{"formula": "Y2CaTe2Se2", "sg": "P2/m", "xc": "RPBE", "theoretical energy band gap [eV]": 1.16}
{"formula": "Mo2WTaGe4Si4", "sg": "Imm2", "xc": "PBEsol", "theoretical energy band gap [eV]": 0.00}
{"formula": "NiIr3", "sg": "Pm-3m", "xc": "WC", "theoretical energy band gap [eV]": 0.00}
{"formula": "Ge4Si", "sg": "C2/m", "case": "(100) surface, 17.4 Å film, hydrogen-capped", "xc": "HSE06@PBE", "theoretical energy band gap [eV]": 1.19, "lab value": "bulk Ge0.8Si0.2 (alloy, Fd-3m): band gap = 0.86 eV (single crystal)"}
{"formula": "Ni", "case": "(0001) film, about 10 Å thick, with Cu for the outermost Ni", "xc": "LDA", "theoretical energy band gap [eV]": 0.00}
{"formula": "B3 aluminium arsenide (110) surface", "case": "d_slab = 18.1 Å", "xc": "PBE+D3", "theoretical energy band gap [eV]": 0.92, "lab value": "bulk AlAs (F-43m): band gap = 2.16 eV (approximate)"}
{"formula": "AlIn2As2Sb (010) surface", "sg": "Imm2", "case": "d_slab = 4.3 Å", "xc": "HSE06", "theoretical energy band gap [eV]": 1.68}
{"formula": "Zn3MgO4 (11-20) surface", "sg": "R3m", "case": "d_slab = 8.1 Å", "xc": "HSEsol", "theoretical energy band gap [eV]": 3.16, "lab value": "Mg0.25Zn0.75O (alloy, wurtzite, P63mc): band gap = 3.8 eV (film, 300 K, optical absorption)"}
{"formula": "B1 caesium bromide", "xc": "r2SCAN", "theoretical energy band gap [eV]": 5.01, "lab value": "CsBr (CsCl type, Pm-3m): band gap = 7.3 eV (mostly low-temperature values)"}
{"formula": "InScY2N4 (100) surface", "sg": "I4/mmm", "case": "d_slab = 4.8 Å", "xc": "LDA", "theoretical energy band gap [eV]": 0.45}
{"formula": "gallium monosulfide (GaS)", "sg": "R-3m", "case": "nanosheet, number of layers: 4", "xc": "LDA (VWN)", "theoretical energy band gap [eV]": 1.52, "lab value": "GaS (3-layer polytype, R-3m): band gap = 2.55 eV (film, room-temperature photoluminescence)"}
{"formula": "AlTi2Ru3", "sg": "P-3m1", "xc": "WC", "theoretical energy band gap [eV]": 0.00}